1. HoPtIn in P-62m: r2SCAN meta-GGA formation energy per atom -1.15 eV atom⁻¹
2. orthorhombic C1 Co2 Ga1 Gd2 in No. 71: r2SCAN meta-GGA formation energy per atom -0.37 eV atom⁻¹
3. monoclinic Sb1 Sc1 Se3 in No. 11: r2SCAN+rVV10 formation energy per atom -1.09 eV atom⁻¹
4. orthorhombic Ag1 In1 S5 Zn3 in No. 20: r2SCAN+rVV10 formation energy per atom -0.79 eV atom⁻¹
5. Er2MgTe4 in Fd-3m: r2SCAN+rVV10 formation energy per atom -1.46 eV atom⁻¹
6. stannite-type Cu₂FeGeSe₄: r2SCAN meta-GGA formation energy per atom -0.33 eV atom⁻¹
7. Co2MnGe in P4/mmm: r2SCAN meta-GGA formation energy per atom -0.20 eV atom⁻¹ [lab value: Co2MnGe (Fm-3m): formation enthalpy -126.4 kJ/mol (powder, 298 K, high-temperature direct synthesis calorimetry)]
8. tetragonal Os1 Pb1 Sc2 in No. 123: r2SCAN meta-GGA formation energy per atom -0.52 eV atom⁻¹
9. hexagonal Pt1 Ru2 in No. 194: r2SCAN+rVV10 formation energy per atom 0.02 eV atom⁻¹
10. trigonal Bi2 Ca1 O6 in No. 162: r2SCAN meta-GGA formation energy per atom -1.48 eV atom⁻¹
11. tetragonal Ca1 Li2 O4 Ti1 in No. 121: HSE06 hybrid DFT formation energy per atom -2.80 eV atom⁻¹
12. trigonal Ga4 Mn2 Ru3 in No. 164: r2SCAN meta-GGA formation energy per atom -0.23 eV atom⁻¹
13. orthorhombic B1 Ni1 V1 in No. 62: DFT (PBEsol) formation energy per atom -0.60 eV atom⁻¹
14. orthorhombic Mg1 Se3 Zn2 in No. 44: r2SCAN+rVV10 formation energy per atom -1.02 eV atom⁻¹
15. monoclinic Ag2 Ge1 S3 in No. 9: r2SCAN+rVV10 formation energy per atom -0.29 eV atom⁻¹ [lab value: Ag2 Ge1 S3 (Cmc21): formation enthalpy -198 kJ/mol (298 K, EMF)]
16. monoclinic Cu2 Ge1 Hg1 S3 Te1 in No. 8: HSE06+D3 formation energy per atom -0.31 eV atom⁻¹
17. BaMoN2 in P4/nmm, no spin: r2SCAN meta-GGA formation energy per atom -0.64 eV atom⁻¹
18. monoclinic Al2 S5 Zn2 in No. 5: r2SCAN meta-GGA formation energy per atom -1.14 eV atom⁻¹
19. CdP2 in Pna21: HSE06 hybrid DFT formation energy per atom -0.20 eV atom⁻¹
20. cubic Cu6 Ga1 O8 in No. 225: r2SCAN meta-GGA formation energy per atom -0.90 eV atom⁻¹
21. rhombohedral Al3 Ca2 Si1 in No. 166: r2SCAN meta-GGA formation energy per atom -0.38 eV atom⁻¹
22. HfIr7N16 in P1: r2SCAN meta-GGA formation energy per atom 0.19 eV atom⁻¹
23. InAsTe3 in C2/m: r2SCAN meta-GGA formation energy per atom -0.20 eV atom⁻¹
24. rhombohedral F48 In7 Na1 Nb8 in No. 148: r2SCAN meta-GGA formation energy per atom -3.06 eV atom⁻¹
25. tetragonal B2 Ir5 Sc2 Zn1 in No. 127, non-spin-polarized: r2SCAN meta-GGA formation energy per atom -0.85 eV atom⁻¹
26. trigonal In36 Se17 Tc1 Te18 in No. 156: r2SCAN meta-GGA formation energy per atom -0.50 eV atom⁻¹
27. monoclinic B1 Mn2 O4 in No. 14: HSE06 hybrid DFT formation energy per atom -2.18 eV atom⁻¹
28. LiLa(CN2)2 in P21/m: HSE06 hybrid DFT formation energy per atom -0.77 eV atom⁻¹
29. orthorhombic H3 Os1 Zr1 in No. 63: r2SCAN+rVV10 formation energy per atom -0.39 eV atom⁻¹
30. Bi11NiF36 in C2: DFT (PBEsol) formation energy per atom -2.31 eV atom⁻¹
31. orthorhombic In3 Ni1 in No. 62: r2SCAN+rVV10 formation energy per atom -0.11 eV atom⁻¹
32. MgSiO3 post-perovskite in Cmcm: r2SCAN+rVV10 formation energy per atom -2.90 eV atom⁻¹ [lab value: MgSiO3 (enstatite, Pbca): formation enthalpy -1545.1 kJ/mol (298 K)]